YScAg4 intermetallic (C2/m, No. 12) ((010) biaxial strain, ε = +0.5%) was studied in r²SCAN, where its volume equals 20.0 Å³/atom.
SnO2 (I-4) was studied in HSE (remark: without LO-TO splitting), where its highest zone-center phonon equals 888 cm-1. Experiment gives SnO2 (rutile, P42/mnm) a highest zone-centre phonon of 779.5 cm⁻¹ (powder, 80 K, Raman spectroscopy).
CuGaSi2O6 (R32) was studied in r²SCAN, where its volume equals 8.4 Å³/atom.
HgZn4Se2Te3 (R3m) (+1.2% uniaxial strain along [11-20]) was studied in GGA-PBEsol (remark: without LO-TO splitting), where its highest zone-center phonon equals 215 cm-1.
Within DFT-LDA, CaYPt2 (P4/mmm) is found to have a density of states within about 0.2 eV of the Fermi level of 0.402 states/eV per atom and a mean Fermi velocity of 7.331 10⁵ m/s.
calcium magnesium nitride (Ca3Mg3N4) (C2, No. 5) was studied in DFT-LDA (remark: doubtful: it includes the strain energy of another functional's geometry), where its energy of mixing from Ca3N2 and Mg3N2 in the R-3c structure equals 68.62 meV/atom.
K2NiF4-type calcium orthosilicate was studied in vdW-DF3-opt1 (remark: without LO-TO splitting), where its highest zone-center phonon equals 743 cm-1.
Within HSE12s, MoN (molybdenum mononitride) (P63/mmc, No. 194) is found to have a density of states within about 0.2 eV of the Fermi level of 0.271 states/eV per atom.